DFT results

HSE06 run on Ba3Se7Zr2 (space group I4/mmm), (001) slab, outermost layer Se, subsurface Ba, from the bulk band edges finished: ionization energy = 4.49 eV
r2SCAN run on Ca2O8Rh3 (space group C2/m), (31-1) slab, outermost layer 2 O, subsurface Rh, from the bulk band edges finished: ionization energy = 5.16 eV
r2SCAN run on Sr4Zn3F14 (space group P-62m), (11-20) surface, ending in F over F and 2 Zn, from the bulk band edges finished: ionization energy = 8.36 eV
r²SCAN+rVV10 run on tungstenite (tungsten disulfide) (space group P63/mmc), (0001) slab, outermost layer S, subsurface W, from the bulk band edges finished: ionization energy = 5.28 eV; vs experiment: WS2 (R3m): ionisation energy 5.74 eV (film, 1 layer)
r²SCAN+U run on terbium iron borate (space group R32), (10-11) slab, outermost layer O, subsurface O and B, from the bulk band edges (remark: 4f levels left out) finished: ionization energy = 7.28 eV
HSE06 run on ordered Cd0.875Zn0.125Te (space group F-43m), (210) slab, outermost layer 2 Te (out of 3 Te), subsurface Cd3Zn, from the bulk band edges finished: ionization energy = 6.10 eV
r2SCAN run on ordered In0.125Al0.875N (space group Cm), (021) slab, outermost layer Al4N3, subsurface N, from the bulk band edges finished: ionization energy = 6.21 eV
r²SCAN+rVV10 run on GdRbSe2 (space group R-3m), (0001) slab, outermost layer a half layer of Rb, subsurface Se, from the bulk band edges finished: ionization energy = 1.86 eV
HSE06 run on Ba3IrMn2O9 (space group R-3m), (10-14) slab, outermost layer a half layer of O, subsurface Mn2O2, from the bulk band edges finished: ionization energy = 6.51 eV
HSE06 run on F6GaLiRb2 (space group R-3m), (11-20) slab, outermost layer 2 F, subsurface Rb2LiGaF2, from the bulk band edges finished: ionization energy = 10.00 eV
r2SCAN run on Ge2La6S14Zn (space group P3), (11-20) slab, outermost layer La, subsurface La and S, from the bulk band edges finished: ionization energy = 4.47 eV
HSE06 run on C10H18Cu2N4O10 (space group P-1), (010) slab, outermost layer a half layer of H, subsurface O, 2 H, a half layer of H and NO, from the bulk band edges finished: ionization energy = 6.01 eV
HSE06 run on Ba2Cu2CoO2S2 (space group I4/mmm), (101) surface, ending in S over Cu, from the bulk band edges finished: ionization energy = 4.06 eV
r2SCAN run on cubic aluminum phosphide, (110) slab, outermost layer AlP, subsurface AlP, from the bulk band edges finished: ionization energy = 5.94 eV
HSE06 run on Mn2O8Sr3 (space group R-3m), (0001) slab, outermost layer Sr, subsurface 3 O, from the bulk band edges finished: ionization energy = 4.70 eV
HSE06 run on AgLaO8Se2 (space group P-1), (001) slab, outermost layer O, subsurface O and O, from the bulk band edges finished: ionization energy = 8.28 eV